First-principles data

When SiO2 (P42/mnm) is measured, the optical gap is 8.75 eV (single crystal, 290 K, optical absorption threshold). HSE predicts that SiO₂ (I4₁/amd, no. 141) has a calculated smallest direct gap of 9.156 eV. B1WC gives MoSc₂O₆ (I4̄2m, no. 121) a calculated smallest direct gap of 4.799 eV. As measured, WSnO4 (β, cubic, P213) has a band gap of 2.6 eV. HSE predicts that WSnO4 (Pnna) (remark: doubtful: two programs disagree under PBEsol) has a calculated smallest direct gap of 2.409 eV. r²SCAN predicts that Zn₂CdMgSe₄ (R3m, no. 160) (using the MgCdZn₂S₄ cell parameters) has a calculated smallest direct gap of 1.895 eV. HSE gives V₂MgO₆ (C2/m, no. 12) (-2.4% biaxial strain parallel to (010)) a calculated smallest direct gap of 4.424 eV. HSE predicts that SnCaO₃ (R3̄, no. 148) has a calculated smallest direct gap of 5.144 eV. HSE predicts that Sn₃GeSi₆ (R3m, no. 160) (strained +1.12% in shear between [0001] and [112̄0]) has a calculated smallest direct gap of 0.428 eV. LDA predicts that K₆O₂S (P3̄1m, no. 162) (pressure: 6 GPa) has a calculated smallest direct gap of 1.875 eV. B3LYP gives Al₃PAs₂ (Imm2, no. 44) (+1.5% biaxial strain parallel to (001)) a calculated smallest direct gap of 2.992 eV. HSE predicts that RbAgH2Cl4 (I222) (on the lattice of RbAgH2Br4) has a calculated smallest direct gap of 4.837 eV. mTASK gives Zn₂MgS₃ (R3m, no. 160) (using the CdZn₂S₃ cell parameters) a calculated smallest direct gap of 4.385 eV. HSE gives Zn₃CdTe₄ (P4̄m2, no. 115) (-0.8% biaxial strain parallel to (001)) a calculated smallest direct gap of 1.996 eV. rev-vdW-DF2 predicts that Zn₃Mg₂STe₄ (R3m, no. 160) (+0.5% biaxial strain parallel to (112̄0)) has a calculated smallest direct gap of 1.001 eV. GW (G0W0 from r²SCAN) predicts that TiNaKF₆ (P312, no. 149) (+3% (101̄0) biaxial strain, out-of-plane dimension fixed) has a calculated smallest direct gap of 9.929 eV. PBE0 predicts that Ga₂Cs₂As₂O (C2/m, no. 12) (strained +6.75% in shear between [100] and [010]) has a calculated smallest direct gap of 2.405 eV, an energy relative to the unstrained cell of 9.007 meV/atom and a shear stress of 1.584 GPa. HSE predicts that chalcopyrite BeSiN₂ (I4̄2d, no. 122) (+2% biaxial strain parallel to (110)) has a calculated smallest direct gap of 4.875 eV. HSE predicts that Rb2AsOF5 (I4mm) (-1% biaxial strain in the (110) plane) has a calculated smallest direct gap of 5.460 eV. In the lab, YOF (R-3m) shows a band gap of 7.2 eV (powder). r²SCAN predicts that YOF (P4/nmm, no. 129) has a calculated smallest direct gap of 3.256 eV. TPSSh predicts that CsCdAs (P4/nmm) has a calculated smallest direct gap of 0.893 eV. HSE predicts that AgLi2LaP2 (P-3m1) has a calculated smallest direct gap of 0.903 eV and a hole mass (harmonic mean over directions) of 0.391 m_e. GW (G0W0 from r²SCAN) predicts that AgScO₂ (P6₃/mmc, no. 194) has a calculated smallest direct gap of 4.206 eV. MS-B86bl predicts that AlSiO3 (P-31m) has a calculated smallest direct gap of 5.914 eV. AM05 gives B4P3Sb (Amm2) a calculated smallest direct gap of 0.560 eV. DD-r²SCANH+SOC predicts that KAgH2F4 (I422) has a calculated smallest direct gap of 8.391 eV.